HSE run on titanium monoboride (TiB) (Pnma, #62), +2.4% biaxial strain in the (010) plane finished: cell volume per atom = 10.9 Å³ per atom [experiment: unstrained TiB (Pnma): volume = 10.67 Å³/atom (diffraction)]
GGA-PBEsol run on Co5Pd3 (Pmm2, #25) finished: cell volume per atom = 12.1 Å³ per atom
HSE06+D3 run on C18H16N2O4 (P-1, #2), -2% biaxial strain in the (100) plane finished: cell volume per atom = 9.4 Å³ per atom [experiment: unstrained C18H16N2O4 (P-1): volume = 9.92 Å³/atom (293 K, diffraction)]
r2SCAN+rVV10 run on Li14Mn2O9 (P-3, #147), +3% biaxial strain in the (0001) plane finished: cell volume per atom = 9.6 Å³ per atom
GGA-PBEsol run on Fe2WCSn (P4/mmm, #123) finished: cell volume per atom = 12.7 Å³ per atom
PET-OMat-S (machine-learned potential) run on indium(III) nitride (InN) (P42/mnm, #136), -1.5% biaxial strain in the (001) plane finished: cell volume per atom = 16.5 Å³ per atom [experiment: unstrained InN (P63mc): volume = 15.39 Å³/atom (diffraction)]
BEEF-vdW run on Cr2Pt2AgAu3 (Fmmm, #69) finished: cell volume per atom = 17.0 Å³ per atom
SevenNet-0 (machine-learned potential) run on CoPt2Ni9 (P4/mmm, #123), -1.6% uniaxial strain along [100] finished: cell volume per atom = 11.7 Å³ per atom
PET-OMAD-S (machine-learned potential) run on InGa3Al2N6 (C222) finished: cell volume per atom = 11.7 Å³ per atom
GGA-PBEsol run on CuPtNiGa (P4/nmm, #129) finished: cell volume per atom = 12.6 Å³ per atom
GGA-PBEsol run on NbRh2 (P63/mmc, #194) finished: cell volume per atom = 15.1 Å³ per atom
r2SCAN+SOC run on Ti2Sn (P63/mmc), +1.2% biaxial strain in the (10-10) plane finished: cell volume per atom = 18.4 Å³ per atom [experiment: unstrained Ti2Sn (P63/mmc): volume = 17.81 Å³/atom (diffraction)]
PET-OMat-S (machine-learned potential) run on O3-NaScO2 (R-3m, #166) finished: cell volume per atom = 12.0 Å³ per atom [experiment: volume = 11.77 Å³/atom (diffraction)]
TM run on CrNi3 (Pmmm, #47) (remark: doubtful) finished: cell volume per atom = 10.5 Å³ per atom
GGA-PBEsol run on YLuBi (P4/nmm) finished: cell volume per atom = 27.6 Å³ per atom
GGA-PBEsol run on LaMnSbO6 (P312, #149), at 6 GPa finished: cell volume per atom = 12.6 Å³ per atom
MACE-MPA-0 (machine-learned potential) run on TiMo2 (Fd-3m, #227) finished: cell volume per atom = 16.7 Å³ per atom
r²SCAN run on Nb2Pd7 (C2/m, #12) finished: cell volume per atom = 15.7 Å³ per atom
HSE run on B6As5Sb (Cm, #8), +2% biaxial strain in the (001) plane finished: cell volume per atom = 14.7 Å³ per atom
PET-MAD-S 1.6 (machine-learned potential) run on Ta5Ga3 (I4/mcm) finished: cell volume per atom = 16.6 Å³ per atom
PET-MAD-S 1.6 (machine-learned potential) run on Fr2ZnCdAs2 (P-6m2), +1.5% biaxial strain in the (0001) plane finished: cell volume per atom = 35.1 Å³ per atom
r²SCAN run on Ge6Se5Te (C2/m, #12) finished: cell volume per atom = 23.5 Å³ per atom
r²SCAN run on HfMoN2 (P-6m2), -2.25% biaxial strain in the (10-10) plane finished: cell volume per atom = 10.8 Å³ per atom
TPSS run on FeNiAs (P-62m, #189) (remark: not the ground state; doubtful) finished: cell volume per atom = 12.3 Å³ per atom
r2SCAN+rVV10 run on C7H3ClN2O2 (P-1), +0.75% biaxial strain in the (001) plane finished: cell volume per atom = 12.1 Å³ per atom [experiment: unstrained C7H3ClN2O2 (P-1): volume = 12.91 Å³/atom (294 K, diffraction)]
r²SCAN run on Zn3CdHfO6 (R3m, #160) finished: cell volume per atom = 13.2 Å³ per atom
GGA-PBEsol run on Zr2AgNi3In2 (P-4m2, #115), +1.5% uniaxial strain along [001] finished: cell volume per atom = 16.1 Å³ per atom
GFN1-xTB (tight binding) run on In6P4AsSb (P3m1, #156), -3% biaxial strain in the (0001) plane finished: cell volume per atom = 26.9 Å³ per atom
PET-OMat-S (machine-learned potential) run on Sr5N2Se2 (C2/m), at 2 GPa finished: cell volume per atom = 25.9 Å³ per atom
r²SCAN run on ordered Mg0.5Zn0.5SnAs2 (Ama2, #40) finished: cell volume per atom = 26.5 Å³ per atom
r²SCAN run on AgNi8In3 (R3m, #160), at 10 GPa finished: cell volume per atom = 12.6 Å³ per atom
r²SCAN run on Ta8Sn (I4/mmm) finished: cell volume per atom = 18.4 Å³ per atom